* trigonal HfMoN2 (P-3m1), (0001) in-plane biaxial strain of -3%: PBEsol theoretical bandgap 0.00 eV
* trigonal aluminum sulfide (Al2S3) (P-3m1): HSE06@PBE theoretical bandgap 1.92 eV [experiment: Al2S3 (P61): band gap 4.1 eV]
* Ta3AlC2 MAX phase, +3% axial strain in the [0001] direction: LDA theoretical bandgap 0.00 eV
* trigonal ordered In0.5Ga0.5P (P3m1), -1% axial strain in the [1-100] direction: HSE06@PBE theoretical bandgap 1.27 eV [experiment: unstrained In0.5Ga0.5P (alloy, F-43m): band gap 1.9 eV (295 K)]
* 2H-zinc sulfide, initialized in the wurtzite phase: HSE06@PBE theoretical bandgap 3.38 eV [experiment: band gap 3.91 eV (2H, 2 K, gap at Gamma)]
* orthorhombic Cd3PbS4 (Cmmm): BLYP theoretical bandgap 0.00 eV
* hexagonal Zr3Co3Ge2Si (P-6): LDA theoretical bandgap 0.00 eV
* tetragonal aluminum tantalate (AlTaO4) (I-4m2), (001) in-plane biaxial strain of -1%: GW (G0W0 from PBE) theoretical bandgap 3.98 eV
* trigonal ordered HgS0.5Te0.5 (P3m1): r2SCANh (remark: doubtful: the k-mesh, or the interpolation on it, may be too coarse) theoretical bandgap 0.27 eV
* tetragonal BaFe2S4 (I4/m), -0.5% axial strain in the [001] direction: PBE theoretical bandgap 0.00 eV
* Ca3NAs (Pnma), +1.5% biaxial strain in the (010) plane, other dimensions held: PBE0@PBE theoretical bandgap 2.62 eV
* defect chalcopyrite cadmium gallium telluride (I-4): HSE06@PBE theoretical bandgap 1.66 eV